Calculated properties

PBEsol0 predicts that Ba4N2FI [R-3m] (on the lattice of Ba4N2FBr) has a calculated smallest direct gap of 2.355 eV. r²SCANh gives stannite-type CuZn2InS4 (uniaxial strain ε = +2.4% along [110]) a calculated band gap of 1.86 eV. r2SCAN meta-GGA predicts that orthorhombic Ta2MoCN2 [Ama2] has a density of 12.18 g/cm³, a mean distance to the nearest neighbour of 2.071 Å, a lattice constant a of 5.769 Å, a lattice constant b of 9.125 Å, a lattice constant c of 5.158 Å and a mean distance from the Mo site to its 6 nearest neighbours of 2.162 Å. RS-DDH predicts that monoclinic bismuth selenoiodide [C2/m] has a calculated smallest direct gap of 2.044 eV. When BiSeI (Pnma) is measured, the smallest direct gap is 1.39 eV (film, room-temperature photoluminescence peak). r²SCAN+D3(BJ) predicts that 1T-platinum diselenide (uniaxial strain ε = +1.5% along [11-20]) has a density of states within about 0.2 eV of the Fermi level of 0.172 states/eV per atom, a mean Fermi velocity of 3.510 10⁵ m/s, an energy relative to the unstrained cell of 1.912 meV/atom and a uniaxial stress, positive in tension of 1.893 GPa. DFT (PBEsol) predicts that monoclinic YIn2Te2S2 [Cm] has a density of states within about 0.2 eV of the Fermi level of 0.317 states/eV per atom. PET-OMat-S (machine-learned potential) gives monoclinic Sc2YGaN4 [C2/m] a bulk modulus of 174 GPa. HSE06 hybrid DFT predicts that rhombohedral Cs3Rb2AgSb2 [R-3m] has a calculated smallest direct gap of 1.812 eV.